{"formula": "MgZn3O4", "sg": "Pmm2", "case": "ε = +1.6% along [100], all other strain components zero", "xc": "PBE", "calculated Eg [eV]": 1.18, "expt.": "MgZn3O4 (alloy, P63mc): band gap 3.83 eV (film, optical absorption)"}
{"formula": "Zn3SSe2", "sg": "I-4m2", "case": "ε = -3% along [001], all other strain components zero", "xc": "Stillinger-Weber (force field)", "remark": "without LO-TO splitting", "maximum zone-center phonon frequency (no LO-TO splitting) [cm⁻¹]": 447}
{"formula": "rhombohedral LaFeO3", "sg": "R-3c", "case": "-4.5% biaxial strain in the (0001) plane, other dimensions held", "xc": "PBE", "mean NN distance [Å]": 2.025, "shortest center-to-vertex distance in the La coordination polyhedron [Å]": 2.359, "maximum first-shell bond length around lanthanum [Å]": 2.359}
{"formula": "Ta2Nb3N5", "sg": "C2/m", "xc": "AM05", "electronic density of states near the Fermi level (within about 0.2 eV) [states/eV per atom]": 0.392}